{"formula": "zirconium titanium germanide (Zr2TiGe2)", "sg": "P4/mbm", "xc": "r²SCAN", "volume [Å³ per atom]": 18.5}
{"formula": "Gd-Ni-In compound GdNi4In", "sg": "F-43m", "xc": "SevenNet-0 (machine-learned potential)", "volume [Å³ per atom]": 14.7}
{"formula": "Pt-Sn compound PtSn4", "sg": "P4/nbm", "measured": "PtSn4 (Ccce): volume = 23.39 Å³/atom (diffraction)", "xc": "r²SCAN", "volume [Å³ per atom]": 24.0}
{"formula": "SrRuIrO6", "sg": "P312", "xc": "r²SCAN", "remark": "doubtful", "volume [Å³ per atom]": 13.9}
{"formula": "Hf-Pt-Ga-Bi compound Hf2Pt2GaBi", "sg": "I-42d", "xc": "PET-MAD-S 1.6 (machine-learned potential)", "volume [Å³ per atom]": 21.0}
{"formula": "Nb2HfCN2", "sg": "I4mm", "xc": "r²SCAN", "volume [Å³ per atom]": 11.3}
{"formula": "Nb-Fe-In compound NbFe2In", "sg": "Fm-3m", "xc": "PET-OMat-S (machine-learned potential)", "volume [Å³ per atom]": 14.5}
{"formula": "francium cadmium phosphide (FrCdP)", "sg": "P4/nmm", "xc": "r²SCAN", "volume [Å³ per atom]": 31.7}